DFT results

At the GGA-PBEsol level, TiAl2BaO6 in P4/mmm, tetragonal shows a formation energy of -2.70 eV per atom.

According to vdW-DF-cx, AlRu5Ti4 in P4/mmm, tetragonal has a density of states within about 0.2 eV of the Fermi level of 0.247 states/eV per atom.

At the GGA-PBEsol level, TcMnF6 in Fm-3m, cubic (opposite spins on successive (001) layers) shows a volume of 16.0 Å³ per atom.

According to HSE06 hybrid DFT, Ni7W in Fm-3m, cubic (ε = +2.4% along [111], all other strain components zero) (remark: doubtful) has a largest spin moment on one atom of 1.052 μB.

At the Stillinger-Weber (force field) level, Hg3S2Se in I-4m2, tetragonal shows a volume of 26.1 Å³ per atom.

At the r2SCAN meta-GGA level, ordered Sn0.5Ge0.5Te in P4/mmm, tetragonal shows a lattice constant a of 4.371 Å, a lattice constant c of 6.181 Å, a density of 6.278 g/cm³ and a mean distance to the nearest neighbour of 3.090 Å.

According to r2SCAN meta-GGA, Al6PtNiRh4 in P4/mmm, tetragonal has a density of states within about 0.4 eV of the Fermi level of 0.342 states/eV per atom.

According to GGA-PBEsol, V2FeCu5 in P-4m2 has a lattice constant a of 3.991 Å, a lattice constant c of 5.867 Å, a density of 8.447 g/cm³ and a mean distance to the nearest neighbour of 2.453 Å.

At the PET-OMAD-S (machine-learned potential) level, ordered Ga0.5Al0.375In0.125As0.75P0.25 in Cm, monoclinic shows a bulk modulus of 67 GPa.

According to evGW@r²SCAN, HfSnS4 in P-4m2 has a calculated band gap of 2.39 eV.

According to PBEsol+DMFT, TaVCSe2 in P3m1, trigonal has a largest lasting moment of a d shell in the paramagnet of 0.072 μB, a largest instantaneous moment of a d shell of 1.783 μB and a mass enhancement of the quasiparticles of 1.122.

At the r2SCAN meta-GGA level, Eu2STe in P4/mmm (+3% uniaxial strain along [100]) shows a mean Fermi velocity of 0.411 10⁵ m/s, a spin polarisation near the Fermi level of 99.36 %, a largest spin moment on one atom of 6.556 μB, an energy relative to the unstrained cell of 5.157 meV/atom and a uniaxial stress, positive in tension of 1.886 GPa.

According to PBEsol+U+SOC, Mn3NaO6 in C2/m, monoclinic has a magnetic moment of 1.00 μB per atom.

According to BEEF-vdW, Sn3SSeTe in C2/m, monoclinic (C2-type order, 57% pairs of dissimilar atoms) (remark: doubtful: it includes the strain energy of another functional's geometry) has an energy relative to the Imm2 order of 0.521 meV/atom.

At the SOGGA level, ordered Sn0.375Si0.625C in P3m1, trigonal shows a density of states within about 0.4 eV of the Fermi level of 0.186 states/eV per atom.

According to r2SCAN meta-GGA, CsK2MnO4 in I-42m has a volume of 19.8 Å³ per atom.

At the GGA-PBEsol level, Na2BaSrB2O6 in C2/m (C2/m order with 60% unlike pairs) shows an energy relative to the Cm order of -2.420 meV/atom.

At the GGA-PBEsol level, Be2Zn2S3Se in P3m1 shows a calculated band gap of 2.31 eV.

At the MS-B86bl level, Nb2CaSe6 in C2/m, monoclinic shows a hole mass (harmonic mean over directions) of 0.454 m_e.

According to SevenNet-0 (machine-learned potential), MnCuO2 in P-1, triclinic has a volume of 12.2 Å³ per atom. As measured, MnCuO2 (C2/m) has a volume of 11.38 Å³/atom (diffraction).

According to rev-vdW-DF2, InBiS3 in Cmc21, orthorhombic has a calculated smallest direct gap of 1.565 eV. As measured, InBiS3 (Pnma) has a band gap of 1.3 eV (film, 500 nm, optical absorption).

According to GGA-PBEsol, Co4NbMn in F-43m, cubic has a formation energy of -0.12 eV per atom.

According to r2SCAN meta-GGA, Pd3Sc2Y in P4/mmm, tetragonal (biaxial ε_∥ = +0.8%, (001) plane) has a calculated band gap of 0.00 eV.

According to r2SCAN meta-GGA, InCu3 in Pmmn, orthorhombic has a calculated band gap of 0.00 eV.

According to HSE06+D3(BJ), 1T-NbSe2 has a volume of 19.9 Å³ per atom. In experiments on NbSe2 (P-6m2), the volume is 21.56 Å³/atom (diffraction).

According to r2SCAN meta-GGA, H-type La2Si2O7 (uniaxial [010] strain of -1.5%) has a volume of 13.1 Å³ per atom. In experiments on unstrained La2Si2O7 (P-1), the volume is 13.17 Å³/atom (diffraction).

According to HLE17, CaBaNH in P63mc, hexagonal has a hole mass (harmonic mean over directions) of 2.549 m_e.

According to HSE06 hybrid DFT, Ga4In3P6As in R3m, rhombohedral has a calculated band gap of 1.50 eV.

According to r2SCAN meta-GGA, Ni6Nb7 μ phase (at a pressure of 10 GPa) has a calculated band gap of 0.00 eV.

At the GGA-PBEsol level, CuAgSc2S3Te in Cm (on the lattice of CuAgAl2S3Te) shows a calculated band gap of 0.62 eV.

According to BEEF-vdW, AlHgZr2 in Amm2, orthorhombic has a density of states within about 0.2 eV of the Fermi level of 0.987 states/eV per atom, a mean Fermi velocity of 3.065 10⁵ m/s and an energy relative to the P4/mmm structure of 83.17 meV/atom.

At the GGA-PBEsol level, Cr3Mo in Cmcm, orthorhombic shows a lattice constant a of 5.810 Å, a lattice constant b of 8.238 Å, a lattice constant c of 4.099 Å, a density of 8.530 g/cm³ and a mean distance to the nearest neighbour of 2.470 Å.